Calculated properties

When LaBiO4 [P21/c] is calculated with r2SCAN, the optical dielectric constant is 5.40, the ionic dielectric constant is 13.0, the optical index n is 2.32, the birefringence δ is 0.095, the normal-incidence reflectivity from ε_∞ is 0.158 and the clamped-ion polarisability is 12.7 Å³ per formula unit.
When rhombohedral ordered Hg0.5Cd0.5S [R3m] (at 300 K) is calculated with r2SCAN+rVV10, the 3rd-order/2nd-order force ratio in percent for thermal displacements with classical statistics is 26, the percentage contribution of four-phonon processes to the scattering of heat-carrying phonons is 38 and the coherence contribution to lattice thermal conductivity in percent is 9.
When spinel ZnSc2S4 (at 300 K) is calculated with r2SCAN, the 50% thermal conductivity accumulation frequency at 100 nm grain size is 72 cm-1 and the 90% thermal conductivity accumulation frequency at 100 nm grain size is 176 cm-1.
When tetragonal Cu4CdZnSn2S8 [P-42m] is calculated with r2SCAN, the root-mean-square displacement of copper along the c axis at 298 K is 0.133 angstrom, the rms vibrational amplitude of copper in a direction perpendicular to c at 298 K is 0.129 angstrom, the root-mean-square displacement of cadmium along the c axis at 298 K is 0.123 angstrom, the rms vibrational amplitude of cadmium in a direction perpendicular to c at 298 K is 0.119 angstrom, the root-mean-square displacement of zinc along the c axis at 298 K is 0.113 angstrom and the rms vibrational amplitude of zinc in a direction perpendicular to c at 298 K is 0.108 angstrom.
When GaSe (P-6m2) is measured, the thermal conductivity is 2 W/(m K) (single crystal, along c, 300 K, read from curves of Guseinov & Rasulov 1966). When GaSe (phase not stated) is measured, the thermal conductivity is 9 W/(m K) (in the basal plane). We ran r2SCAN+rVV10 on 2H beta-GaSe (at 300 K) and found that its a-axis lattice thermal conductivity is 26 W/m-K, its lattice thermal conductivity along the b axis is 26 W/m-K and its κ_lat (c axis) is 1.8 W/m-K.
We ran r2SCAN+rVV10 on monoclinic Nb2O5 [P21/m] and found that its shortest Nb–O bond length is 1.71 angstrom.
We ran r2SCAN on trigonal SrPt2O6 [P-31m] (at 600 K) and found that its median velocity of phonons carrying heat along the best-conducting direction is 1.9 km/s and its median heat-carrier lifetime in the most thermally conductive direction is 4.6 ps.
We ran r2SCAN on cubic Mg6SnO8 [Fm-3m] (at 300 K) and found that its 50% thermal conductivity accumulation frequency at 100 nm grain size is 123 cm-1 and its 90% thermal conductivity accumulation frequency at 100 nm grain size is 330 cm-1.
When CaCuAs [P63/mmc] is calculated with HSE06 with spin–orbit coupling, the intrinsic S at T = 300 K (DOS scattering model) is 753 μV K⁻¹, the intrinsic S at T = 600 K (DOS scattering model) is 365 μV K⁻¹ and the intrinsic S at T = 900 K (DOS scattering model) is 250 μV K⁻¹.
We ran r2SCAN on orthorhombic BiCu3S4 [Pmn21] and found that its volume per atom is 20 A^3/atom.
When monoclinic FeTh2S5 [C2/c] is calculated with HSE06, the optical dielectric constant is 7.70, the optical index n is 2.77, the birefringence δ is 0.083, the normal-incidence reflectivity from ε_∞ is 0.221 and the clamped-ion polarisability is 28.5 Å³ per formula unit.
When tetragonal MnHfTiO6 [P42nm] is calculated with r2SCAN+U and HSE06, the frequency of the most intense IR-active phonon is 268 cm-1, the integrated molar absorption coefficient of the strongest IR band is 4008 km/mol, the total IR intensity is 15580 km/mol and the maximum polar-mode LO frequency ω_LO is 789 cm-1.
We ran r2SCAN on monoclinic BaTa2O6 [C2/m] and found that its root-mean-square displacement of oxygen atoms along a at 298 K is 0.103 angstrom, its O rms displacement from equilibrium along b, ⟨u_b²⟩^(1/2), at 298 K is 0.098 angstrom and its root-mean-square displacement of oxygen along the c axis at 298 K is 0.100 angstrom.
Experiment gives MoSi2 (I4/mmm) a bulk modulus of 210 GPa. When hexagonal MoSi2 is calculated with r2SCAN, the pressure coefficient dω/dp of the highest optical phonon is 2.8 cm-1/GPa, the mode Grüneisen parameter of the highest-frequency phonon is 1.48, the lowest mode gamma of vibrations at 50 cm-1 or higher is 0.44 and the K_0 is 221 GPa.
We ran r2SCAN on Cu2SiSe2S [Cmc21] (at 300 K) and found that its lattice component of thermal conductivity (κ_l) is 4.2 W/m-K, its isotopically pure κ_ph is 4.3 W/m-K, its lattice thermal conductivity κ_L for 100 nm grains is 1.7 W/m-K, its lattice thermal diffusivity α_L is 2.2 mm²/s, its isochoric heat capacity per unit volume is 1.93 MJ/(m³ K) and its anharmonic phonon linewidth as a percentage of phonon frequency (weighted by heat capacity) is 3.2.
We ran r2SCAN on HfZrSi2O8 [I-4m2] (at 300 K) and found that its lattice thermal conductivity along the a axis within a single 100 nm grain is 9.3 W/m-K, its lattice contribution to the thermal conductivity along b within one grain of size 100 nm is 9.3 W/m-K and its κ_L along c in a single 100 nm grain is 10 W/m-K.
We ran HSE06 with spin–orbit coupling on positive charge carriers (holes) in hexagonal YAuSn [P63mc] and found that its peak thermoelectric power factor per relaxation time at 300 K is 0.66 ×10¹⁰ W/(m K² s), its peak thermoelectric power factor per relaxation time at 600 K is 1.7 ×10¹⁰ W/(m K² s) and its peak thermoelectric power factor per relaxation time at 900 K is 3.5 ×10¹⁰ W/(m K² s).
We ran r2SCAN on tetragonal BaSr2Ca2F10 [I4/mmm] and found that its per-axis rms displacement of Ba atoms from equilibrium at 298 K is 0.083 angstrom, its per-axis rms displacement of Sr atoms from equilibrium at 298 K is 0.081 angstrom, its per-axis rms displacement of Ca atoms from equilibrium at 298 K is 0.088 angstrom and its per-axis rms displacement of F atoms from equilibrium at 298 K is 0.103 angstrom.
We ran r2SCAN+U+rVV10 on double perovskite Cs2NaFeCl6 [Fm-3m] and found that its average on-site force constant of Cs is 29 N/m, its average on-site force constant of Na is 38 N/m, its average on-site force constant of Fe is 139 N/m and its average on-site force constant of Cl is 59 N/m.
We ran r2SCAN on orthorhombic Ca2BiNbO6 [Cmc21] and found that its phonon free energy at 50 K is 58 meV atom⁻¹, its phonon free energy at 100 K is 56 meV atom⁻¹, its phonon free energy at 200 K is 44 meV atom⁻¹, its phonon free energy at 298 K is 23 meV atom⁻¹, its phonon free energy at 600 K is -77 meV atom⁻¹ and its phonon free energy at 1000 K is -265 meV atom⁻¹.
When NaCaIrH6 [F-43m] is calculated with r2SCAN (remark: signs depend on the cell's orientation), the piezoelectric coefficient d14 is 2.0 pC/N.
When tetragonal YbRu2P2 [I4/mmm] is calculated with r2SCAN, the volume per atom is 16 A^3/atom.
When monoclinic BaNiAtO6 [C2] is calculated with r2SCAN+U, the average phonon frequency of the Ba atoms is 92 cm-1, the average phonon frequency of the Ni atoms is 288 cm-1, the average phonon frequency of the At atoms is 179 cm-1 and the average phonon frequency of the O atoms is 412 cm-1.
In the lab, V (Im-3m) shows a volume of 13.73 Å³/atom (diffraction), a density of 5.96 g/cm³ (cubic) and a bulk modulus of 157 GPa (298 K, ultrasonic pulse superposition). We ran r2SCAN on cubic V [Im-3m] and found that its ZPE-induced relative change in equilibrium volume is 0.37 % of volume, its average atomic volume at 300 K is 13.38 A^3/atom, its crystal density (300 K) is 6.32 g/cc, its static-lattice bulk modulus is 192 GPa, its inverse compressibility at 0 K is 190 GPa and its inverse compressibility at 300 K is 187 GPa.